First-principles data

We ran DFT-r2SCAN on a neutral vacancy on the Si sublattice (next to 2 Si, 4 Ta and 2 V) in Si₈Ta₂TiV (C2, monoclinic) (supercell of 36 atoms) and found that its density of states within about 0.4 eV of the Fermi level is 0.373 states/eV per atom, its spin polarisation near the Fermi level is 4.34 %, its net spin moment of the cell is 1.454 μB and its largest spin moment on one atom is 0.587 μB. We ran mBEEF on a (11-20)-oriented surface of B₂Ga₂InP₅ (R3m, rhombohedral) (7.3 Å thick) and found that its ionization potential is 5.53 eV. When a (11-20)-oriented surface of AlCuTi (P-6m2, hexagonal) (6.3 Å thick) is calculated with DFT-PBEsol, the density of states within about 0.2 eV of the Fermi level is 1.042 states/eV per atom. When a neutral La vacancy (site 2 of 2) in La3Pt4Ge2 (C2/m) (27-atom cell, from the pure elements) is calculated with DFT-r2SCAN (remark: doubtful: it includes the strain energy of another functional's geometry), the formation energy is 4.58 eV. When a (11-20)-oriented surface of millerite (nickel sulphide) (9.4 Å thick) is calculated with DFT-PBEsol, the density of states within about 0.2 eV of the Fermi level is 0.547 states/eV per atom. When a (110)-oriented surface of AgAl₂Ti (P4mm, tetragonal) (6.3 Å thick) is calculated with MS-B86bl, the density of states within about 0.2 eV of the Fermi level is 0.634 states/eV per atom. We ran DFT-r2SCAN on a (0001)-oriented surface of Au₂Sn₃ (P6₃/mmc, hexagonal) (19.7 Å thick) (remark: doubtful) and found that its density of states within about 0.2 eV of the Fermi level is 0.382 states/eV per atom. When CuMgScZn (F-43m, cubic) is calculated with DFT-HSE06, the density of states within about 0.4 eV of the Fermi level is 0.407 states/eV per atom. When La substituting for Hf (site 1 of 2) in Hf2ZrTaS8 (P2/m) (1 in 4) is calculated with r2SCAN+D3(BJ)+SOC, the substitution energy is 1.34 eV. We ran DFT-r2SCAN on LaNi₄Zn₂ (I4/mmm, tetragonal) and found that its density of states within about 0.4 eV of the Fermi level is 0.839 states/eV per atom. When a neutral Ir-on-In antisite in Sr2Ir2InSi (P4mm) (24-atom cell) is calculated with DFT-r2SCAN, the mean outward shift of the defect site's first shell of neighbours is -0.102 Å and the largest shift of a host atom is 0.189 Å. We ran DFT-HSE06 on a (11-20)-oriented surface of HoKS₂ (R-3m, rhombohedral) (8.0 Å thick) (remark: not the ground state) and found that its electron affinity is 1.83 eV. When Si substituting for Al (site 3 of 6) in GaAl3N3P (Cm) (1 in 12) is calculated with MACE-MPA-0 (machine-learned potential), the substitution energy is 1.29 eV. We ran DFT-r2SCAN on a (100)-oriented surface of NiSn₄ (P4/nbm, tetragonal) (6.3 Å thick) (remark: doubtful) and found that its density of states within about 0.2 eV of the Fermi level is 0.301 states/eV per atom. When AgS₂ (P2/c, monoclinic) is calculated with DFT-r2SCAN, the lattice constant a is 8.125 Å, the lattice constant b is 4.145 Å and the lattice constant c is 8.762 Å. We ran DFT-r2SCAN on Cl at the O position (4-fold site) in La₄O₁₂Zr₃ (R-3, rhombohedral) (1-in-24 replacement) and found that its computed widest gap near the Fermi level is 4.250 eV and its computed gap between filled and empty levels is 0.000 eV. We ran BLYP on Zr substituting for Sc in ScIrRh6 (Fm-3m) (1 in 4) (remark: doubtful: it includes the strain energy of another functional's geometry) and found that its substitution energy is 0.14 eV. When a (001)-oriented surface of Ga₂Mg₃Pd₃ (Cmcm, orthorhombic) (13.1 Å thick) is calculated with MACE-MPA-0 (machine-learned potential), the surface energy is 0.90 J/m2. We ran WC on a (110)-oriented surface of Hf₃Zn₂ (P4/mmm, tetragonal) (4.6 Å thick) and found that its density of states within about 0.2 eV of the Fermi level is 1.159 states/eV per atom. We ran r2SCAN+D3(BJ) on Al substituting for Zn (site 3 of 3) in SrZn3 (C2/m) (1 in 27) and found that its density of states within about 0.4 eV of the Fermi level is 0.437 states/eV per atom. When a (11-20)-oriented surface of BiHfSbZr (P-3m1, trigonal) (4.1 Å thick) is calculated with DFT (LDA), the density of states within about 0.2 eV of the Fermi level is 0.735 states/eV per atom. We ran PBEsol+DMFT on Ge substituting for Fe in cubic perovskite SrFeO3 (Pm-3m) (12.5% Ge) and found that its largest lasting moment of a d shell in the paramagnet is 4.028 μB and its largest instantaneous moment of a d shell is 4.149 μB. We ran DFT-PBEsol on Cd₅Se₃Te₂ (Imm2, orthorhombic) and found that its computed band gap is 0.25 eV. Experimentally, CdSe0.6Te0.4 (hexagonal, P63mc) has a band gap of 1.55 eV (film, optical absorption). We ran DFT-PBEsol on a (010)-oriented surface of AsSbSe₂U₂ (P2₁/m, monoclinic) (6.0 Å thick) and found that its magnetic moment is 0.78 μB/atom.